Computed values

Calculations on In$_2$GaAl$_3$As$_6$ (space group P31m, No. 157) with r2SCAN yield a formation energy of -0.50 eV/atom.
Calculations on HgPbS$_2$ (space group P-4m2, No. 115) with MS1 yield a V/N of 30.9 Å^3/atom.
Calculations on NaAlAsH (space group P6$_3$mc, No. 186) (pressure: 9 GPa) with PET-MAD-S 1.6 (machine-learned potential) (remark: without LO-TO splitting) yield a maximum zone-center phonon frequency (no LO-TO splitting) of 1807 cm-1.
Calculations on TlAlS$_2$ (space group C2/c, No. 15) with r2SCAN yield a V/N of 25.7 Å^3/atom.
Calculations on YTi$_2$N$_3$ (space group I4/mmm, No. 139) with HSE06 yield a V/N of 11.1 Å^3/atom.
Calculations on eta-AuSn$_4$ (space group Ccce, No. 68) (biaxial ε$_∥$ = -0.8%, (001) plane) with r2SCAN+D3(BJ) yield a density of states within about 0.2 eV of the Fermi energy of 0.392 states/eV per atom, an E$_{strain}$ of 1.227 meV per atom and an average in-plane stress (tensile positive) of -0.970 GPa.
With HSE06, we obtain for B1 CrC (biaxial ε$_∥$ = -0.8%, (110) plane) a V/N of 8.8 Å^3/atom.
With SevenNet-l3i5 (machine-learned potential), we obtain for GaPOTeSe2 (space group P1) a compression modulus of 15 GPa.
With r2SCAN+SOC, we obtain for Zr3IrGa5 (space group P-62m) a V/N of 17.3 Å^3/atom.
With HSE06, we obtain for V$_6$CN$_2$ (space group P312, No. 149) a formation energy of -0.96 eV/atom.
Experimentally, AlAs (F-43m) at ambient pressure has a Poisson's ratio of 0.27 and a longitudinal speed of sound of 5.7 km/s (approximate, derived from GaAs/AlAs superlattice line frequencies with elastic model, along growth axis, Raman folded acoustic phonons). Experimentally, AlAs (sphalerite, F-43m) at ambient pressure has a Debye temperature of 417 K. Calculations on cubic AlAs (pressure: 1.5 GPa) with PBEsol yield a polycrystalline Poisson's ratio ν (Hill average) of 0.285, a longitudinal wave velocity of the polycrystalline aggregate of 5.904 km s⁻¹, a transverse acoustic velocity v$_T$ in polycrystalline form of 3.237 km s⁻¹ and a Debye temperature from elastic wave velocities of 380.8 K.
Experiment gives CdGeP2 (I-42d) a thermal conductivity of 11 W/(m K) (300 K), a thermal conductivity of 11 W/(m K) (chalcopyrite, 300 K) and a thermal conductivity of 11 W/(m K) (298 K). Calculations on chalcopyrite CdGeP$_2$ (space group I-42d, No. 122) with PET-OMat-S (machine-learned potential) yield a lattice thermal conductivity at 300 K, averaged over x, y and z of 12.29 W/(m·K), a κ$_L$ (⊥ c, 300 K) of 12.42 W/(m·K), a c-axis lattice thermal conductivity at 300 K of 12.03 W/(m·K) and a direction-averaged lattice contribution to the thermal conductivity at 300 K with every element isotopically pure of 12.77 W/(m·K).
When unstrained NbCo2 (MgCu2 type, Fd-3m) is measured, the band gap is 0 eV (a metal, no gap). With HSE06, we obtain for C15 NbCo$_2$ (biaxial ε$_∥$ = +3%, (001) plane) a theoretical band gap E$_g$ of 0.00 eV.
Calculations on RbMgAuSe$_2$ (space group Cmme, No. 67) with SOGGA yield a formation energy of -0.86 eV/atom.
Calculations on CsClF$_6$ (space group R-3, No. 148) (biaxial ε$_∥$ = -0.8%, (0001) plane) with optB88-vdW yield an E$_{strain}$ of 0.817 meV per atom and an average in-plane stress (tensile positive) of -0.444 GPa.
With rVV10, we obtain for CoSn (space group P6$_3$/mmc, No. 194) a lowest optical phonon frequency at Γ (imaginary shown as negative) of 136.3 cm-1.
With HSE06, we obtain for Zn$_3$S$_2$Se (space group R3m, No. 160) (+4.5% equibiaxial strain in (0001), other strain components zero) a theoretical band gap E$_g$ of 2.50 eV.
Calculations on GeSiC (space group P3m1, No. 156) (pressure: 6 GPa) with r2SCAN yield a theoretical band gap E$_g$ of 0.00 eV.
Calculations on MgHgZn$_2$Te$_4$ (space group P-4m2, No. 115) (lattice fixed to that of CdHgZn$_2$Te$_4$) with DD-r2SCANH yield a theoretical E$_g$ (direct) of 1.813 eV.
Calculations on SrAgO$_2$ (space group P4/mmm, No. 123) with PBEsol yield a Debye temperature from elastic wave velocities of 388.4 K.
With PET-MAD-S 1.6 (machine-learned potential), we obtain for InGa$_2$P$_3$ (space group Cmc2$_1$, No. 36) (+2.4% equibiaxial strain in (100), other strain components zero) an E$_{strain}$ of 13.82 meV per atom and an average in-plane stress (tensile positive) of 3.999 GPa.
Calculations on MgCd$_2$HgS$_2$Se$_2$ (space group Pm, No. 6) with r2SCAN yield a maximum phonon frequency at Γ (simulation cell) of 332.0 cm-1 and a ΔH$_{mix}$ relative to Cd$_3$HgS$_2$Se$_2$ (Pmm2) and Mg$_3$HgS$_2$Se$_2$ (Pmm2) of 1.105 meV per atom.
With PBEsol, we obtain for ordered Sn$_{0.5}$Ge$_{2.5}$N$_4$ (space group F-43m, No. 216) (biaxial ε$_∥$ = +0.8%, (001) plane) (remark: without LO-TO splitting) a maximum zone-center phonon frequency (no LO-TO splitting) of 869 cm-1.
Calculations on HgTe (space group F-43m) (+2.4% biaxial strain in the (001) plane) with rVV10 yield an E$_{strain}$ of 3.337 meV per atom and an average in-plane stress (tensile positive) of 0.600 GPa.